Calculated properties

SrGa2Bi (P4/mmm, #123) by vdW-DF3-opt1 -> mean atomic volume 25.6 Å³/atom
BaAu2P4 (I4/mmm, #139) by MACE-MPA-0 (machine-learned potential) -> mean atomic volume 22.7 Å³/atom; vs experiment: BaAu2P4 (Fddd): volume 22.54 Å³/atom (293 K, diffraction)
HfSn2PtS8 (C2/m, #12), -3% biaxial strain in the (100) plane by r²SCAN (remark: without LO-TO splitting) -> highest phonon wavenumber at q = 0 (without LO–TO splitting) 348 1/cm
L12 Ni3Ge, -3% biaxial strain in the (111) plane by GGA-PBEsol -> average vF 1.545 10⁵ m/s, elastic strain energy 29.11 meV/atom, average in-plane normal stress (+ tensile, − compressive) -15.10 GPa
K4Br2IClF4 (Amm2, #38) by GGA-PBEsol (remark: without LO-TO splitting) -> highest phonon wavenumber at q = 0 (without LO–TO splitting) 351 1/cm
Ga2BiSbSe8 (Cmmm) by optB86b-vdW -> near-Fermi-level density of states (DOS, window half-width ≈ 0.4 eV) 0.753 states/eV per atom
MoPt2Al (P4/mmm, #123) by MACE-MPA-0 (machine-learned potential) -> G_VRH 83.74 GPa, aggregate Young's modulus Y (VRH) 223.6 GPa, single-crystal elastic constant C11 323.9 GPa, single-crystal elastic constant C12 191.9 GPa, single-crystal elastic constant C13 190.8 GPa, single-crystal elastic constant C33 256.1 GPa
MnPt2 (Immm, #71) by GGA-PBEsol (remark: not the ground state; without LO-TO splitting) -> highest phonon wavenumber at q = 0 (without LO–TO splitting) 226 1/cm
Ru2Al3 (I4/mmm, #139) by r²SCAN+rVV10+SOC -> near-Fermi-level density of states (DOS, window half-width ≈ 0.2 eV) 0.247 states/eV per atom
Cu4Ge2SeSTe4 (Cm) by r²SCAN -> density 5.791 g/cm^3, mean nearest-neighbour (NN) spacing 2.415 Å, cell length a 7.035 Å, lattice parameter b 12.33 Å, c 7.035 Å, β (conventional cell) 106.4 °
WSn2S5Te (P3m1, #156) by rVV10 -> enthalpy of formation -0.31 eV per atom
Y3AsBi2 (P-3m1, #164) by GGA-PBEsol -> near-Fermi-level density of states (DOS, window half-width ≈ 0.2 eV) 0.194 states/eV per atom, G_VRH 37.48 GPa, aggregate Young's modulus Y (VRH) 94.67 GPa, single-crystal elastic constant C11 111.1 GPa, single-crystal elastic constant C12 35.60 GPa, single-crystal elastic constant C13 51.34 GPa
CaYCuAg (F-43m, #216) by GGA-PBEsol -> near-Fermi-level density of states (DOS, window half-width ≈ 0.2 eV) 0.714 states/eV per atom, average vF 5.291 10⁵ m/s, G_VRH 27.51 GPa, aggregate Young's modulus Y (VRH) 71.76 GPa, single-crystal elastic constant C11 90.42 GPa, single-crystal elastic constant C12 46.30 GPa
SrAgCuSi2 (F222, #22) by HSE12s -> mean atomic volume 19.1 Å³/atom
Cs2AgAuTe2 (P-6m2, #187) by PET-OMat-S+D3(BJ) (machine-learned potential) -> G_VRH 15.32 GPa, aggregate Young's modulus Y (VRH) 38.84 GPa, single-crystal elastic constant C11 68.74 GPa, single-crystal elastic constant C12 33.36 GPa, single-crystal elastic constant C13 10.55 GPa, single-crystal elastic constant C33 32.35 GPa
InAl2GaBAs5 (Cm) by r²SCAN -> mean atomic volume 21.8 Å³/atom
w-boron nitride (P63mc, #186) by r²SCAN+D4 (remark: without LO-TO splitting) -> highest phonon wavenumber at q = 0 (without LO–TO splitting) 1150 1/cm; vs experiment: BN (hexagonal, AA' stacking, P63/mmc): highest zone-centre phonon 1367 cm⁻¹ (infrared spectroscopy)
SnGe8Pb3 (Pmm2, #25), at 1 GPa by r²SCAN -> mean atomic volume 27.7 Å³/atom
Zr4GaN2S (P-6m2) by HSE06 -> calculated energy band gap 0.00 eV
CsRbI2 (P4/mmm, #123) by GGA-PBEsol -> bulk modulus B0 13 GPa
Ca2PtAuN (P4/mmm, #123), on the lattice of Ca2NiAuN by GGA-PBEsol -> calculated energy band gap 0.00 eV
cubic magnesium silicide, +3% biaxial strain in the (110) plane by r²SCAN -> elastic strain energy 15.60 meV/atom, average in-plane normal stress (+ tensile, − compressive) 3.712 GPa
SrBi2O4 (R-3m, #166) by r²SCAN+rVV10 -> calculated direct band gap 2.844 eV
In3Ga2N4As (R3m) by GGA-PBEsol (remark: without LO-TO splitting) -> highest phonon wavenumber at q = 0 (without LO–TO splitting) 639 1/cm
CdZn2SeTe2 (Imm2, #44) by GGA-PBEsol -> mean atomic volume 27.9 Å³/atom
FeSi-type RhSn by AM05 (remark: doubtful: it includes the strain energy of another functional's geometry) -> enthalpy of formation -0.51 eV per atom
NbRh2Hg (I4/mmm), -1% biaxial strain in the (001) plane by HSE06 -> near-Fermi-level density of states (DOS, window half-width ≈ 0.2 eV) 0.339 states/eV per atom, average vF 7.073 10⁵ m/s, elastic strain energy 2.226 meV/atom, average in-plane normal stress (+ tensile, − compressive) -2.396 GPa
L12 TaIr3, at 2 GPa by GGA-PBEsol -> mean atomic volume 14.6 Å³/atom; vs experiment: TaIr3 (Pm-3m) at ambient pressure: volume 14.67 Å³/atom (diffraction)
La3YO6 (P3m1, #156) by MACE-MPA-0 (machine-learned potential) -> enthalpy of formation -3.59 eV per atom
TaPd2 (Immm, #71), +3.6% biaxial strain in the (001) plane, other dimensions held by PET-OMat-S (machine-learned potential) (remark: without LO-TO splitting) -> highest phonon wavenumber at q = 0 (without LO–TO splitting) 179 1/cm
Hg4CdSe2Te3 (Imm2, #44), +0.5% biaxial strain in the (010) plane by PET-OMat-S (machine-learned potential) -> mean atomic volume 34.4 Å³/atom
La2Sc2Sn2N (I4/mmm, #139) by PET-MAD-S 1.6 (machine-learned potential) -> mean atomic volume 24.8 Å³/atom